DFT results

Q: What does DFT (PBEsol) give for Si<sub>2</sub>GeSn [P-4m2, no. 115]?
A: The volume per atom is 24.0 A^3/atom.

Task: estimate the DFT (LDA) result for MoInO<sub>4</sub> [Cmmm, no. 65].
Answer: volume per atom 11.7 A^3/atom

Task: estimate the DFT (r2SCAN) result for Ca<sub>2</sub>SnTe<sub>3</sub> [P-3m1, no. 164].
Answer: volume per atom 32.8 A^3/atom

Q: What does vdW-DF3-opt1 give for AlSiCN [P3m1]?
A: The volume per atom is 10.5 A^3/atom.

Q: What does DFT (PBEsol) give for BaIr<sub>2</sub>Sn<sub>2</sub> [I4/mmm, no. 139]?
A: The volume per atom is 23.3 A^3/atom.

Task: estimate the DFT (r2SCAN) result for GeSi<sub>2</sub> [Imma, no. 74] (under uniaxial strain of -0.5% in the [010] direction).
Answer: volume per atom 20.8 A^3/atom

Task: estimate the optB86b-vdW result for TiZn<sub>2</sub> [P-3m1, no. 164].
Answer: volume per atom 14.8 A^3/atom
As measured, TiZn2 (P63/mmc) has a volume of 15.19 Å³/atom (diffraction).

Task: estimate the DFT (PBEsol) result for Hg<sub>3</sub>BiClI<sub>2</sub> [Pm, no. 6].
Answer: volume per atom 36.3 A^3/atom

Task: estimate the MACE-MPA-0 (machine-learned potential) result for Y<sub>4</sub>HfZrN<sub>6</sub> [C2/m, no. 12].
Answer: volume per atom 13.7 A^3/atom

Q: What does DFT (PBEsol) give for Sc<sub>2</sub>N [R-3m, no. 166]?
A: The volume per atom is 15.6 A^3/atom.

Task: estimate the DFT (PBEsol) result for Hf<sub>3</sub>ZrTi<sub>2</sub>N<sub>6</sub> [P-6m2, no. 187].
Answer: volume per atom 10.8 A^3/atom

Q: What does hybrid DFT (HSE06) give for Ti<sub>4</sub>GaSn [P-6m2, no. 187]?
A: The volume per atom is 17.0 A^3/atom.

Q: What does DFT (PBEsol) give for La<sub>3</sub>CuN [P4/mmm, no. 123]?
A: The volume per atom is 22.6 A^3/atom.

Q: What does DFT (r2SCAN) give for Ca<sub>6</sub>InGaO<sub>2</sub> [Fm-3m, no. 225]?
A: The volume per atom is 22.3 A^3/atom.

Q: What does r2SCAN+D3(BJ) give for 1T-TiTe<sub>2</sub> (under uniaxial strain of +1% in the [1-100] direction)?
A: The volume per atom is 27.1 A^3/atom.
Measurements on unstrained TiTe2 (P-3m1) find a volume of 26.76 Å³/atom (diffraction).

Task: estimate the hybrid DFT (HSE06) result for Ca<sub>2</sub>Au [Cmce, no. 64] (under uniaxial strain of +1% in the [100] direction).
Answer: volume per atom 34.6 A^3/atom

Task: estimate the hybrid DFT (HSE06) result for MgGa<sub>4</sub>As<sub>4</sub>Se [R3m, no. 160].
Answer: volume per atom 23.6 A^3/atom

Q: What does revTPSS give for B2 ScRu?
A: The volume per atom is 16.1 A^3/atom.
In the lab, ScRu (Pm-3m) shows a volume of 16.43 Å³/atom (diffraction).

Q: What does OFR2 give for PtCu<sub>2</sub>Al<sub>4</sub> [Cmmm, no. 65]?
A: The volume per atom is 14.4 A^3/atom.

Q: What does vdW-DF-C09 give for Hg<sub>2</sub>Zn<sub>3</sub>SSe<sub>4</sub> [R3m, no. 160] (+3.6% (11-20) biaxial strain)?
A: The volume per atom is 24.8 A^3/atom.

Task: estimate the DFT (PBEsol) result for RuW<sub>2</sub>N<sub>3</sub> [R32, no. 155].
Answer: volume per atom 10.0 A^3/atom

Q: What does PET-MAD-S 1.6 (machine-learned potential) give for Au4PdSn3 [Pmm2]?
A: The volume per atom is 21.8 A^3/atom.

Task: estimate the DFT (r2SCAN) result for BaSr<sub>3</sub>S<sub>4</sub> [P4/mmm, no. 123].
Answer: volume per atom 29.1 A^3/atom

Task: estimate the DFT (r2SCAN) result for AgSbAs2 [I-42d].
Answer: volume per atom 27.4 A^3/atom

Q: What does DFT (r2SCAN) give for K<sub>2</sub>CdGeCl<sub>6</sub> [R3, no. 146]?
A: The volume per atom is 27.5 A^3/atom.

Q: What does AM05 give for Ag<sub>2</sub>Ga<sub>2</sub>S<sub>3</sub>Te [C2, no. 5] (+1.5% (010) biaxial strain)?
A: The volume per atom is 23.3 A^3/atom.

Q: What does DFT (r2SCAN) give for InGa<sub>2</sub>AlP<sub>4</sub> [Cm, no. 8]?
A: The volume per atom is 21.6 A^3/atom.

Task: estimate the SevenNet-l3i5 (machine-learned potential) result for Ru<sub>3</sub>Rh<sub>2</sub>Pt [P3m1, no. 156].
Answer: volume per atom 14.4 A^3/atom

Q: What does hybrid DFT (HSE06) give for kesterite Cu<sub>2</sub>ZnSnSe<sub>4</sub> [I-4, no. 82] (-0.5% (100) biaxial strain)?
A: The volume per atom is 23.4 A^3/atom.
Experiment gives unstrained Cu2ZnSnSe4 (I-42m) a volume of 22.93 Å³/atom (diffraction).

Q: What does DFT (r2SCAN) give for Cr3Si-type Nb<sub>3</sub>Pt?
A: The volume per atom is 17.3 A^3/atom.
As measured, it has a volume of 17.13 Å³/atom (diffraction).

Task: estimate the r2SCAN+rVV10 result for NiZnTe [F-43m, no. 216].
Answer: volume per atom 17.4 A^3/atom

Task: estimate the hybrid DFT (HSE06) result for SrAgP [P6<sub>3</sub>/mmc, no. 194].
Answer: volume per atom 23.4 A^3/atom
In the lab, SrAgP (P63/mmc) shows a volume of 23.09 Å³/atom (diffraction).